Calculations on IrRu<sub>2</sub>NiAl<sub>4</sub> in Pmm2, #25 with PBEsol yield a density of 9.021 g cm⁻³, an average nearest-neighbor distance ⟨d<sub>NN</sub>⟩ of 2.525 Å, a unit-cell parameter a of 3.004 Å, a cell parameter along the b axis of 4.138 Å, a c-axis length of 8.307 Å and a mean bond length between the Ru site and its 14 nearest neighbours of 2.735 Å. Calculations on SnAu<sub>3</sub> in I4/mmm, #139 with PBEsol yield a density of 15.95 g cm⁻³, an average nearest-neighbor distance ⟨d<sub>NN</sub>⟩ of 2.954 Å, a unit-cell parameter a of 4.234 Å, a c-axis length of 8.242 Å and a mean bond length between the Au site and its 12 nearest neighbours of 2.967 Å. Calculations on Zn2SSe in R-3m with LDA yield a density of 6.047 g cm⁻³, an average nearest-neighbor distance ⟨d<sub>NN</sub>⟩ of 2.530 Å, a unit-cell parameter a of 3.594 Å, a c-axis length of 17.80 Å and a mean bond length between the Zn site and its 6 nearest neighbours of 2.552 Å. Calculations on RbCuVN<sub>2</sub> in P-4m2, #115 with PBEsol yield a density of 4.822 g cm⁻³, an average nearest-neighbor distance ⟨d<sub>NN</sub>⟩ of 2.156 Å, a unit-cell parameter a of 3.503 Å, a c-axis length of 6.398 Å and a mean bond length between the Rb site and its 6 nearest neighbours of 2.987 Å. With PBEsol, we obtain for ordered Sn<sub>0.75</sub>Si<sub>0.25</sub>C in P-43m, #215 (-0.5% isotropic strain within the (001) plane) a density of 6.297 g cm⁻³, an average nearest-neighbor distance ⟨d<sub>NN</sub>⟩ of 2.014 Å, a shortest C nearest-neighbour distance of 1.924 Å, a d<sub>max</sub> from C to its first coordination shell of 2.165 Å and an out-of-plane strain normal to (001) of 0.443 %. With PBE, we obtain for omega-phase Nb a density of 8.345 g cm⁻³, an average nearest-neighbor distance ⟨d<sub>NN</sub>⟩ of 2.681 Å, a unit-cell parameter a of 4.888 Å, a c-axis length of 2.681 Å and an average Nb-site bond length (first coordination sphere) of 3.000 Å. Experimentally, Nb (bc cubic, Im-3m) has a density of 8.57 g/cm³ (293 K). With PBE, we obtain for L12 ScAl<sub>3</sub> (+1.5% isotropic strain within the (001) plane) a density of 2.954 g cm⁻³, an average nearest-neighbor distance ⟨d<sub>NN</sub>⟩ of 2.914 Å, a shortest Sc nearest-neighbour distance of 2.914 Å, a d<sub>max</sub> from Sc to its first coordination shell of 2.947 Å and an out-of-plane strain normal to (001) of -0.745 %. Measurements on unstrained ScAl3 (Pm-3m) find a density of 3.032 g/cm³ (X-ray density). With LDA, we obtain for YInN2 in P3m1 a density of 5.980 g cm⁻³, an average nearest-neighbor distance ⟨d<sub>NN</sub>⟩ of 2.168 Å, a unit-cell parameter a of 3.691 Å, a c-axis length of 5.454 Å and a mean bond length between the Y site and its 4 nearest neighbours of 2.216 Å. Calculations on Ti<sub>3</sub>C<sub>2</sub>Al MAX phase with r2SCAN yield a density of 4.244 g cm⁻³, an average nearest-neighbor distance ⟨d<sub>NN</sub>⟩ of 2.232 Å, a unit-cell parameter a of 3.072 Å, a c-axis length of 18.63 Å and a mean bond length between the Al site and its 6 nearest neighbours of 2.892 Å. Experimentally, Ti3C2Al (P63/mmc) has a density of 4.21 g/cm³ and a = 3.08 Å (powder XRD). Calculations on TaTiSi4 in Amm2 with PBEsol yield a density of 6.623 g cm⁻³, an average nearest-neighbor distance ⟨d<sub>NN</sub>⟩ of 2.503 Å, a unit-cell parameter a of 3.576 Å, a cell parameter along the b axis of 3.529 Å, a c-axis length of 13.56 Å and a mean bond length between the Ta site and its 10 nearest neighbours of 2.697 Å. With LDA, we obtain for Ti<sub>3</sub>In<sub>2</sub>Ga<sub>3</sub> in P-6m2, #187 a density of 7.091 g cm⁻³, an average nearest-neighbor distance ⟨d<sub>NN</sub>⟩ of 2.742 Å, a unit-cell parameter a of 5.981 Å, a c-axis length of 4.402 Å and a mean bond length between the Ti site and its 12 nearest neighbours of 2.877 Å. With PBE, we obtain for Pb3SnTi2O9 in P4/mmm a density of 8.342 g cm⁻³, an average nearest-neighbor distance ⟨d<sub>NN</sub>⟩ of 2.148 Å, a unit-cell parameter a of 4.029 Å, a c-axis length of 12.02 Å and a mean bond length between the Sn site and its 6 nearest neighbours of 2.045 Å. Calculations on LiAg<sub>7</sub> in Fm-3m, #225 (uniaxially strained by +0.8% along [110]) with LDA yield a density of 10.01 g cm⁻³, an average nearest-neighbor distance ⟨d<sub>NN</sub>⟩ of 2.812 Å, a shortest Ag nearest-neighbour distance of 2.812 Å, a d<sub>max</sub> from Ag to its first coordination shell of 2.837 Å and an average strain perpendicular to the loading direction of -0.267 %. With PBE, we obtain for ordered MgSe<sub>0.4</sub>Te<sub>0.6</sub> in R3m, #160 a density of 3.513 g cm⁻³, an average nearest-neighbor distance ⟨d<sub>NN</sub>⟩ of 2.692 Å, a unit-cell parameter a of 4.453 Å, a c-axis length of 54.67 Å and a mean bond length between the Mg site and its 4 nearest neighbours of 2.732 Å. With PBEsol, we obtain for hexagonal close-packed Mo a density of 10.21 g cm⁻³, an average nearest-neighbor distance ⟨d<sub>NN</sub>⟩ of 2.730 Å, a unit-cell parameter a of 2.730 Å, a c-axis length of 4.837 Å and a mean bond length between the Mo site and its 12 nearest neighbours of 2.809 Å. In the lab, Mo (Im-3m) shows a density of 10.28 g/cm³. Calculations on ZrWSi2 in Pmmm with LDA yield a density of 8.914 g cm⁻³, an average nearest-neighbor distance ⟨d<sub>NN</sub>⟩ of 2.607 Å, a unit-cell parameter a of 3.453 Å, a cell parameter along the b axis of 3.906 Å, a c-axis length of 4.574 Å and a mean bond length between the W site and its 12 nearest neighbours of 2.827 Å.